Computed values

At the PBEsol level, CoPd2Cu3Sn2 (Pmmm) shows a DOS near E_F (about ±0.4 eV) of 0.633 states/eV per atom and a mixing energy relative to Co3Cu3Sn2 and Pd3Cu3Sn2 in the Pmmm structure of 26.73 meV/atom. At the PBEsol level, I substituting for S (site 3 of 8) in Cd5Hg3S8 (P3m1) (1 in 24) shows a ΔE_sub of 0.43 eV. At the PBEsol level, trigonal ZrNb2MoN4(11-20) surface (No. 156) (7.5 Å thick) shows a DOS near E_F (about ±0.2 eV) of 0.508 states/eV per atom. At the r2SCAN+D3(BJ) level, Hg substituting for Tl in Na2TlInS4 (P2/m) (1 in 4) shows a ΔE_sub of 1.21 eV. According to PBEsol, Ir-site Sb in rhombohedral Ca4IrO6 (No. 167) (1/4 substitution) has a net μ_spin per cell of 2 μ_B and a maximum local spin moment of 0.429 μ_B. At the revTPSS level, rhombohedral La3ScO6 (No. 148) (remark: doubtful: it includes the strain energy of another functional's geometry) shows a ΔH_f of -3.46 eV/atom. When PuCl3 (P63/m) is measured, the volume is 24.99 Å³/atom (diffraction). At the r2SCAN level, hexagonal PuCl3 (No. 176) shows an atomic volume of 25.3 Å³/atom. According to HSE06, a neutral Si antisite on the Ga site in orthorhombic V5Ga2Si (No. 69) (32-site supercell, all Δμ = 0 relative to the elemental phases) (remark: doubtful: it includes the strain energy of another functional's geometry) has a formation energy of -1.22 eV.